Calculated properties

compound; symmetry; case; functional; remark; result; observed
ThNBr; P4/nmm; -1.5% biaxial strain in the (001) plane, other dimensions held; r2SCAN; without LO-TO splitting; highest zone-center phonon frequency 596 cm-1; -
tetragonal CsO4Br; I4_1/amd, #141; -; LDA; -; formation energy -0.82 eV/atom; -
LiF; P63/mmc; -; LDA; -; volume 8.8 Å³/atom; LiF (Fm-3m): volume = 8.17 Å³/atom (diffraction)
tetragonal MgHgSe2 (magnesium mercury selenide); I-42d, #122; +1% [001] uniaxial strain; HSE06; -; lowest optical phonon at the zone centre (negative if imaginary) 32.68 cm⁻¹; -
tetragonal intermetallic Ti3Pd5; P4/mmm, #123; +1.5% (001) biaxial strain; r2SCAN; without LO-TO splitting; highest zone-center phonon frequency 260 cm-1; -
K2AgSb; Cmcm; -1.5% uniaxial strain along [100]; B3PW91; -; volume 35.0 Å³/atom; unstrained K2AgSb (C2221): volume = 33.97 Å³/atom (diffraction)
cubic intermetallic Cr2Co; Fd-3m, #227; -1.5% (111) biaxial strain; r2SCAN; -; lowest optical phonon at the zone centre (negative if imaginary) 137.2 cm⁻¹; -
tetragonal intermetallic Sc5Co4Ni; P4/mmm, #123; uniaxially strained by +2.4% along [100], zero transverse strain; HSE06; doubtful: the cells may be in different spin or electronic states, so their differences needn't come from the stated change; net magnetic moment 0.15 μB/atom; -
tetragonal MgHg4Se4Te; I-4m2, #119; -; HSE06; -; calculated smallest direct gap 0.230 eV; -
InAgCu2Sn8; I4/mmm; -; TM; -; density of states within about 0.4 eV of the Fermi level 0.433 states/eV per atom; -
monoclinic TaNb3As2P2; Cm, #8; -1.2% (001) biaxial strain; MACE-MPA-0 (machine-learned potential); -; volume 16.2 Å³/atom; -
ScNiF6; P-1; on the lattice of ScPtF6; r2SCAN; -; largest spin moment on one atom 2.257 μB; -
Au2AgAl; P4/mmm; -; r2SCAN; -; "density of states within about 0.2 eV of the Fermi level 0.251 states/eV per atom; Drude plasma energy (mean over directions) 7.752 eV; Drude plasma energy (in the basal plane) 8.090 eV; Drude plasma energy (along c) 7.026 eV; resistivity times mean free path, ρλ (mean over directions) 10.58 10⁻¹⁶ Ω m²; resistivity times mean free path, ρλ (in the basal plane) 9.714 10⁻¹⁶ Ω m²"; -
hexagonal Pt2B (platinum boride); P6_3/mmc, #194; -; LDA; -; volume 12.3 Å³/atom; -
trigonal NaSnGaF6 (sodium tin gallium fluoride); P3, #143; -; r²SCAN+rVV10; -; "shear modulus (Hill average) 18.12 GPa; Young's modulus (Hill average) 46.02 GPa; elastic constant C11 81.99 GPa; elastic constant C12 37.26 GPa; elastic constant C13 12.34 GPa"; -
orthorhombic intermetallic Nb3Mo3NiAl; Pmm2, #25; -; PBEsol; -; lowest optical phonon at the zone centre (negative if imaginary) 79.28 cm⁻¹; -
Rb2In2PbSn; P4mm; +5.4% shear strain between [001] and [110]; r²SCAN+rVV10; doubtful; density of states within about 0.2 eV of the Fermi level 0.173 states/eV per atom; -
SrMoF6; P312; -; BEEF-vdW; -; formation energy -3.14 eV/atom; -
trigonal HfTiBS; P-3m1, #164; -; RPA@r²SCAN; -; formation energy -1.23 eV/atom; -
Zr3S2Se4; R3; -; GFN1-xTB (tight binding); "doubtful: it relaxed to a cell whose proportions differ from the given one's by over 8%; without LO-TO splitting"; highest zone-center phonon frequency 259 cm-1; -
rhombohedral Cd4HgTe5 (cadmium mercury telluride); R3m, #160; -; WC; -; volume 33.9 Å³/atom; -
hexagonal HfTiSi (hafnium titanium silicide); P-62m, #189; -; LDA; -; formation energy -0.81 eV/atom; -
Ti2VSi2; P4/mbm; -; HSE06; -; formation energy -0.79 eV/atom; -
tetragonal Sc2Se (scandium selenide); I4/mmm, #139; -; r2SCAN; -; density of states within about 0.2 eV of the Fermi level 0.754 states/eV per atom; -